Q: What does r2SCAN+D4 give for AsHBr2 in P21/c?
A: The computed band gap is 2.71 eV.

Q: What does r2SCAN give for cubic BiMgNa in F-43m, cubic?
A: The enthalpy of formation is -0.46 eV/atom.

Task: estimate the r2SCAN result for monoclinic Eu2O7Ti2 in C2/m, monoclinic.
Answer: V/N 15.4 A^3/atom
When Eu2O7Ti2 (Fd-3m) is measured, the volume is 12.08 Å³/atom (293 K, diffraction).

Q: What does PBEsol+DMFT at 600 K, paramagnetic give for MnRuBr6 in C2 (double counting: following, kelvin: 600)?
A: The computed energy gap of the paramagnetic state from dynamical mean-field theory is 0.3 eV, the largest dynamically screened local magnetic moment along a single axis in the paramagnetic phase (DMFT) is 4.8 μB and the largest single-axis instantaneous local moment from dynamical mean-field theory is 4.80 μB.

Task: estimate the r2SCAN+rVV10 result for triclinic Hg2O in P-1, triclinic.
Answer: total magnetic moment per atom 0.00 μB per atom

Task: estimate the r2SCAN result for tetragonal BIr5OsTi2 in P4/nmm, tetragonal.
Answer: V/N 13.7 A^3/atom

Task: estimate the PBE result for Cs3TaTe4 in I-43m.
Answer: enthalpy of formation -0.82 eV/atom

Q: What does r2SCAN+rVV10 give for monoclinic Ba2O6SrW in C2/m, monoclinic?
A: The computed band gap is 3.31 eV.

Task: estimate the r2SCAN result for tetragonal Al2Cu9Li5Si4 in P-4m2, tetragonal.
Answer: enthalpy of formation -0.22 eV/atom

Q: What does r2SCAN+rVV10 give for cubic SbTe4Tl3 in I-43m, cubic?
A: The enthalpy of formation is -0.20 eV/atom.

Q: What does the RPA on formation and cohesion (on PBEsol's orbitals) give for cubic Laves phase LaPt2?
A: The formation energy in the random phase approximation is -1.06 eV/atom.

Task: estimate the r2SCAN result for tetragonal InMg2Ni2 in P4/mbm, tetragonal.
Answer: bulk modulus K 83 GPa

Task: estimate the r2SCAN+rVV10 result for Ag2NiBr6 in R-3.
Answer: V/N 25.5 A^3/atom

Q: What does r2SCAN+U give for monoclinic FeNa4O5 in C2/m, monoclinic?
A: The maximum local magnetic moment is 2.61 μB, the magnetization is 0.00 T and the min(E_non-FM) − E_FM is -7 meV per magnetic atom.

Task: estimate the PBE result for tetragonal AsKMn in P4/nmm, tetragonal.
Answer: V/N 24.7 A^3/atom

Q: What does PBE force theorem give for L12 MnPd3 (transition: Curie)?
A: The Curie-Weiss temperature Θ_CW from force-theorem exchange parameters is 273 K and the energy width of the spin-wave dispersion within the force-theorem approach is 97 meV.

Task: estimate the HSE06, on the structure from r2SCAN result for tetragonal Be2N2Sr in I4/mcm, tetragonal.
Answer: optical dielectric constant ε_∞ calculated with HSE06 4.49

Q: What does HSE06 give for hexagonal BaO6PbTe in P-6c2, hexagonal?
A: The computed lowest direct bandgap is 3.47 eV.

Task: estimate the PBEsol result for tetragonal LaNaO2 in I41/amd, tetragonal.
Answer: V/N 16.2 A^3/atom

Q: What does PBEsol give for monoclinic La2O8SbTa in C2, monoclinic?
A: The ρ is 7.17 g/cc.

Q: What does r2SCAN give for orthorhombic AcAlSm in Pnma, orthorhombic (remark: 4f moments left out)?
A: The total magnetic moment per atom is 0.00 μB per atom.

Q: What does the learned potential PET-OMATPES, at its own relaxed structure and not DFT's give for orthorhombic CsCuNi2S4 in Cmmm, orthorhombic?
A: The V_0 (MLIP-relaxed structure) is 23.99 A^3/atom, the ML-potential energy of formation for structures optimised with the same potential is -0.654 eV/atom and the ΔE_MLIP vs. competing phases (all phases MLIP-relaxed) is 5 meV atom⁻¹.

Q: What does HSE06 give for cubic Ba2O6SnZr in Fm-3m, cubic?
A: The computed band gap is 5.94 eV.
Experiment gives BaZr0.5Sn0.5O3 (alloy, Pm-3m) a band gap of 4.2 eV (UV-vis diffuse reflectance at room temperature).

Task: estimate the r2SCAN+rVV10 fit to orders result for triclinic Cr6Cu3Na4S12 in P1, triclinic (transition: Curie).
Answer: mean-field T_C from exchange constants fitted to the energies of magnetic configurations 225 K, θ_CW (fit to energies of magnetic configurations) 211 K, spin-wave bandwidth (total-energy mapping method) 68 meV and spin-wave stiffness D from energy mapping 52 meV Å²